Cd2MgZnTe4 (I-4) by PET-MAD-S 1.6+D3(BJ) (machine-learned potential) -> cell volume per atom 32 Å3/atom
LiAgCl$_2$ (Pmmn, orthorhombic) by DFT (PBE) -> cell volume per atom 20 Å3/atom
HfSc$_5$FeSb$_2$ (Amm2, orthorhombic) by SCAN -> cell volume per atom 21 Å3/atom
ordered Ni$_2$Hf$_{0.5}$Zr$_{0.5}$Si$_2$ (Cmmm, orthorhombic) by DFT (PBEsol) -> cell volume per atom 13 Å3/atom
LaCuSb2 (P4/nmm) by DFT (PBEsol) -> cell volume per atom 24 Å3/atom
ZrRuN2 (R-3m) by DFT (PBE) -> cell volume per atom 11 Å3/atom
delta-ZnCl$_2$ by PET-MAD-S 1.6 (machine-learned potential) -> cell volume per atom 26 Å3/atom [experimental value: ZnCl2 (P21/c): volume 25.33 Å³/atom (diffraction)]
PdRuSi (P-62m, hexagonal) by DFT (PBEsol) -> cell volume per atom 14 Å3/atom
K$_3$B$_2$Ta$_2$NbO$_{12}$ (Amm2, orthorhombic) by DFT (PBEsol) -> cell volume per atom 13 Å3/atom
PdAsBr (P2$_1$2$_1$2$_1$, orthorhombic) by PET-MAD-S 1.6 (machine-learned potential) -> cell volume per atom 22 Å3/atom
Sc4Zr2TiO12 (R-3) by rigid-ion Morse (force field) -> cell volume per atom 12 Å3/atom
ordered In$_{0.5}$Ga$_{0.5}$S (R3m, rhombohedral) by SevenNet-0+D3(BJ) (machine-learned potential) -> cell volume per atom 24 Å3/atom
HfRu (R-3m, rhombohedral) by DFT (PBE) -> cell volume per atom 17 Å3/atom [experimental value: HfRu (Pm-3m): volume 16.90 Å³/atom (diffraction)]
SiGeN$_2$O (Cc, monoclinic) by DFT (PBE) -> cell volume per atom 13 Å3/atom
Na$_2$HgSn (F-43m, cubic) by PET-MAD-S 1.6 (machine-learned potential) -> cell volume per atom 24 Å3/atom
ordered GaTe$_{0.25}$Se$_{0.5}$S$_{0.25}$ (Cm, monoclinic) by rVV10 -> cell volume per atom 26 Å3/atom
rock-salt KCl (Fm-3m, cubic) by r2SCAN meta-GGA -> cell volume per atom 31 Å3/atom [experimental value: volume 31.08 Å³/atom (298 K, diffraction)]
ordered Na$_{0.25}$Li$_{0.75}$I (Pm-3m, cubic) by DFT (PBEsol) -> cell volume per atom 28 Å3/atom
ordered Sc$_{0.75}$Al$_{0.125}$In$_{0.125}$N (P2, monoclinic) by r2SCAN meta-GGA -> cell volume per atom 11 Å3/atom
ordered In$_{0.6}$Ga$_{0.4}$Sb (C2, monoclinic) by SevenNet-l3i5 (machine-learned potential) -> cell volume per atom 34 Å3/atom
CaCdF$_4$ (Pmmn, orthorhombic) by PET-MAD-S 1.6 (machine-learned potential) -> cell volume per atom 13 Å3/atom
Y$_2$PBr$_3$ (P4/mmm, tetragonal) by DFT (PBEsol) -> cell volume per atom 29 Å3/atom
InGa3SbP3 (R3m) by DFT (PBE) -> cell volume per atom 24 Å3/atom
In$_6$Se$_5$S (Cm, monoclinic) by PBE+D3(BJ) -> cell volume per atom 29 Å3/atom
ordered Cs$_{0.5}$Rb$_{0.5}$Cl (P4/mmm, tetragonal) by PET-OMat-S (machine-learned potential) -> cell volume per atom 41 Å3/atom
Pb$_2$TiSnO$_6$ (P4mm, tetragonal) by DFT (PBEsol) -> cell volume per atom 13 Å3/atom
CoCu$_2$Au$_3$In$_6$ (P2/m, monoclinic) by DFT (PBE) -> cell volume per atom 21 Å3/atom
anatase TiO$_2$ (I4$_1$/amd, tetragonal) by PW91 -> cell volume per atom 12 Å3/atom [experimental value: volume 11.35 Å³/atom (298 K, diffraction)]
ZnCd$_5$S$_6$ (P31m, trigonal) by DFT-LDA -> cell volume per atom 23 Å3/atom
HfSi3C4 (P3m1) by PET-OMat-S (machine-learned potential) -> cell volume per atom 12 Å3/atom
Zr$_2$PbSiO$_8$ (I-4m2, tetragonal) by MACE-MPA-0+D3(BJ) (machine-learned potential) -> cell volume per atom 13 Å3/atom
ZnPS$_3$ (C2/m, monoclinic) by PET-OMat-S+D3(BJ) (machine-learned potential) -> cell volume per atom 19 Å3/atom